{"compound": "Sn4S2SeTe", "space_group": "Pm", "system": "(001) plane strained biaxially by -0.5%", "method": "LDA", "cell volume per atom [Å3/atom]": 26}
{"compound": "ilmenite NiTiO3", "system": "uniaxially strained by -1.2% along [1-100]", "method": "PBE", "magnetic moment [Bohr magnetons per atom]": 0.4, "measured": "unstrained NiTiO3 (R-3): saturation moment per atom 0.446 μB (in a saturating field, 1.5 K, pulsed-field magnetisation)"}
{"compound": "FeNbO4", "space_group": "Cmmm", "system": "FM", "method": "LAK", "maximum atom-resolved spin moment [Bohr magnetons]": 4.174}
{"compound": "Pt2Ni2SiGe3", "space_group": "Pm", "system": "+1.2% uniaxial strain along [010]", "method": "PBEsol", "DOS within ~0.2 eV of E_F [states/eV per atom]": 0.314, "strain energy per atom [meV per atom]": 0.751, "uniaxial stress σ (positive in tension) [GPa]": 1.262}
{"compound": "SnO2", "space_group": "Pna21", "method": "HSE06@PBE", "calculated band gap [eV]": 3.7, "measured": "SnO2 (P42/mnm): band gap 3.62 eV (300 K)"}
{"compound": "HfZrTa2Si4", "space_group": "Pmm2", "method": "r²SCAN", "cell volume per atom [Å3/atom]": 17}
{"compound": "K2TaNbO6", "space_group": "R3m", "method": "PBEsol", "ΔH_f [eV per atom]": -2.7}
{"compound": "zinc-blende BP", "space_group": "F-43m", "method": "CHGNet 0.3.0 (machine-learned potential)", "remark": "without LO-TO splitting", "maximum zone-center phonon frequency (no LO-TO splitting) [cm⁻¹]": 508, "measured": "highest zone-centre phonon 794 cm⁻¹ (zinc blende, 300 K, Raman scattering)"}
{"compound": "Cd3Pb2Se4Te", "space_group": "Cm", "method": "HSE06@PBE", "calculated minimum direct band gap [eV]": 1.683}
{"compound": "ScTaC2", "space_group": "P63/mmc", "method": "PET-MAD-S 1.6 (machine-learned potential)", "ΔH_f [eV per atom]": -0.7}
{"compound": "Cd3ZnSn2O8", "space_group": "Pm", "method": "PBEsol", "cell parameter a [Å]": 5.469, "lattice constant b [Å]": 3.171, "unit-cell parameter c [Å]": 9.914, "crystal density [g cm⁻³]": 7.418, "mean nearest-neighbour (NN) spacing [Å]": 2.112, "β angle of the conventional unit cell [°]": 90.05}
{"compound": "MnBi", "space_group": "P63/mmc", "system": "at 1.5 GPa", "method": "PBEsol", "cell parameter a [Å]": 4.186, "unit-cell parameter c [Å]": 5.587, "crystal density [g cm⁻³]": 10.34, "mean nearest-neighbour (NN) spacing [Å]": 2.792, "smallest first-neighbour distance of bismuth [Å]": 2.792, "maximum distance from Bi to its first-shell neighbors [Å]": 2.792, "measured": "MnBi (NiAs type, P63/mmc) at ambient pressure: a = 4.3, c = 6.1 Å; MnBi (NiAs type, P63/mmc) at ambient pressure: density 9040 kg/m³"}